Mg2C in Fm-3m, Al on C's site by r2SCAN with HSE06 band edges -> unpaired-spin count for q = +2 3, unpaired-spin count for q = +1 2, unpaired-spin count for q = 0 1, unpaired-spin count for q = -1 0.00
WC-type NbN in P-6m2, dilute Pt solute by r2SCAN meta-GGA (remark: it replaces Nb; with a chemical potential of -1.63 eV for the replaced atom) -> enthalpy of solution from the pure element 3.29 eV
hexagonal GaCa6N5 in P63/mcm, hexagonal, (10-12) surface, top layer Ca, then N, Ca and CaN by r2SCAN meta-GGA -> calculated electronic band gap of the surface 1.07 eV
monoclinic germanium ditelluride (GeTe2) in C2/c, monoclinic, (001) surface, top layer Ge, then Te by r2SCAN+rVV10 -> E_vac − EF 5.2 eV
monoclinic strontium thiocyanate (Sr(SCN)2) in C2/c, monoclinic, nitrogen interstitial (N_i) by r2SCAN with HSE06 band edges -> (−2/−3) level relative to the valence band maximum 4.28 eV, (−2/−3) level's depth below the conduction band minimum 0.73 eV
Si2N2O in Cmc21, vacancy of N next to interstitial H by HSE06 hybrid DFT (remark: v_N–H_i can rearrange into a lower defect; v_N can rearrange into a lower defect) -> E_bind for n-type limit, EF = Ec (energy cost of separating the pair) -0.05 eV
ThGeO4 in I41/amd, (101) surface, ending in Th over 2 O by r2SCAN meta-GGA -> energy of occupied surface states above the valence band maximum 0.36 eV, energy of the lowest unoccupied surface state below the CBM 0.23 eV, mean of the two principal surface stresses (tension positive) 0.8 N/m
Sr2CuTeO6 in I4/m by r2SCAN meta-GGA -> volume per atom 13 Å^3/atom; vs experimental value: volume 12.49 Å³/atom (diffraction)
monoclinic Zn2HgTe3 in Cc, monoclinic, samarium substitutional on mercury (Sm_Hg), optimal growth conditions for forming the defect by r2SCAN+rVV10 with HSE06 band edges (remark: further charges may be stable) -> defect formation energy at the valence band maximum (q = +1) 1.11 eV, defect formation energy at the valence band maximum (q = -1) 3.88 eV
ordered zinc-blende In0.5Ga0.5As in P-4m2, tetragonal, interstitial copper (Cu_i) diffusion, q=+1 by r2SCAN meta-GGA (remark: The lowest form's or the saddle's largest moves, in the smaller cell and then in HSE06, add up to over 0.8 Å, so HSE06's value is less sure) -> 2D migration barrier in the (0 0 1) plane 0.40 eV, upper bound to the energy barrier for migration in three dimensions 0.45 eV
orthorhombic AgK2Sb in Cmcm, orthorhombic, tellurium substitutional on antimony (Te_Sb) by r2SCAN+rVV10 with HSE06 band edges -> (+1/0) level relative to the valence band maximum 1.64 eV, (+1/0) level's depth below the conduction band minimum 0.05 eV
orthorhombic calcium diselenite (CaSe2O5) in Pbca, orthorhombic, nitrogen substitutional on oxygen (N_O), multiplicity 8, Wyckoff letter c, fractional position 0.24, 0.13, 0.77 by r2SCAN with HSE06 band edges -> emission linewidth at 300 K for electron capture by the 0 charge state 0.62 eV